[GGA-PBEsol] calcite-type VBO3 (R-3c), +2.4% biaxial strain in the (0001) plane, other dimensions held: net spin moment = 0.4 μB per atom [lab value: unstrained VBO3 (R-3c): saturation moment per atom = 0.362 μB (single crystal, static magnetisation)]
[GGA-PBE] FeMn (Pm-3m), at 10 GPa: net spin moment = 1.5 μB per atom
[GGA-PBEsol] ordered In0.4Ga0.2Al0.4P (R3m): bulk modulus B = 77 GPa
[WC] Cr1 N2 W1 (P-3m1) (remark: doubtful): calculated band gap = 0.0 eV
[GGA-PBE] N3 Ta1 Ti1 Zr1 (P-3m1), P-3m1-ordered, unlike-pair fraction 33% (remark: doubtful: it includes the strain energy of another functional's geometry): E − E(P3m1 ordering) = -0.254 meV/atom
[r²SCAN] Pt1 Si1 Zn1 (F-43m): average DOS within approximately ±0.2 eV of the Fermi level = 0.371 states/eV per atom, Fermi velocity averaged over the Fermi surface = 10.61 10⁵ m/s
[SevenNet-l3i5 (machine-learned potential)] ordered Ge0.5Sn0.5O2 (Cmmm), +3% [010] uniaxial strain: lowest ω_opt(Γ) (< 0 if imaginary) = 128.4 cm⁻¹
[r2SCAN+rVV10] Bi1 Ca2 O6 Ta1 (Pmm2): volumetric mass density = 5.820 g/cm3, average nearest-neighbour interatomic distance = 2.053 Å, a-axis length = 3.877 Å, lattice parameter b = 7.737 Å, unit-cell parameter c = 5.384 Å, ⟨d⟩ from the Ca site to its 6 NNs = 2.504 Å
[rev-vdW-DF2] B2 N3 Sb1 (P-3m1): volumetric mass density = 4.189 g/cm3, average nearest-neighbour interatomic distance = 1.724 Å, a-axis length = 2.737 Å, unit-cell parameter c = 22.65 Å, ⟨d⟩ from the Sb site to its 3 NNs = 2.012 Å
[GGA-PBEsol] Ag1 Hf1 Ti1 (I4mm), (100) biaxial strain, ε = -0.5%: average volume per atom = 18 Å³ per atom
[PBE+D3(BJ)] rutile SnO2 (P42/mnm), -1% biaxial strain in the (001) plane: lowest ω_opt(Γ) (< 0 if imaginary) = 68.06 cm⁻¹
[GGA-PBEsol] ordered Mg0.5Zn0.5Al2O4 (F-43m), (001) biaxial strain, ε = +1.2%: volumetric mass density = 3.996 g/cm3, average nearest-neighbour interatomic distance = 1.922 Å, shortest Zn–X distance (X in the first shell) = 1.960 Å, distance from Zn to its farthest first-shell neighbor = 1.960 Å, strain component in the direction normal to (001) = -1.378 %
[GW (G0W0 from PBE)] BN (F-43m), at 3 GPa (remark: doubtful: the pseudopotential, basis or grid may have caused an error): calculated band gap = 6.0 eV [lab value: BN (cubic, F-43m) at ambient pressure: band gap = 6.1 eV]
[GW (G0W0 from PBE)] orthorhombic perovskite KNbO3: calculated lowest direct band-gap energy E_dir = 4.069 eV
[PET-MAD-S 1.6 (machine-learned potential)] In1 N4 Sc2 Y1 (R3m): bulk modulus B = 176 GPa
[GGA-PBE] anatase HfO2 (I41/amd) (remark: doubtful: it includes the strain energy of another functional's geometry): total energy with respect to the Pca21 structure = -32.26 meV/atom
[GGA-PBEsol] α-GeTe (R3m), (0001) biaxial strain, ε = -1.5%: E(ε) − E(0) = 3.963 meV/atom, mean biaxial stress (tension positive) = -1.591 GPa
[GGA-PBE] Nb1 Ru2 Ti1 (Fm-3m): Fermi velocity averaged over the Fermi surface = 3.250 10⁵ m/s, direction-averaged ωp = 4.535 eV, orientationally averaged ρλ figure of merit = 9.737 10⁻¹⁶ Ω m²
[PET-OMat-S (machine-learned potential)] hexagonal WC (P-6m2), under biaxial strain of -4.5% in the (0001) plane, other dimensions fixed: E(ε) − E(0) = 134.9 meV/atom, mean biaxial stress (tension positive) = -50.29 GPa
[GGA-PBE] B1 In1 Sb2 (P-4m2) (remark: doubtful): average DOS within approximately ±0.2 eV of the Fermi level = 0.118 states/eV per atom
[RPBE] MnFe2Ni9 (P4/mmm), +1.5% biaxial strain in the (001) plane: calculated band gap = 0.0 eV
[GGA-PBEsol] VFeC (P3m1), -0.8% uniaxial strain along [0001]: a-axis length = 2.862 Å, unit-cell parameter c = 4.133 Å, volumetric mass density = 6.730 g/cm3, average nearest-neighbour interatomic distance = 1.926 Å, shortest C–X distance (X in the first shell) = 1.892 Å, distance from C to its farthest first-shell neighbor = 1.994 Å
[GGA-PBE] B2 AgGd: net spin moment = 3.8 μB per atom
[LDA] RhCoAl2 (Fm-3m): average DOS within approximately ±0.2 eV of the Fermi level = 0.380 states/eV per atom, Fermi velocity averaged over the Fermi surface = 3.921 10⁵ m/s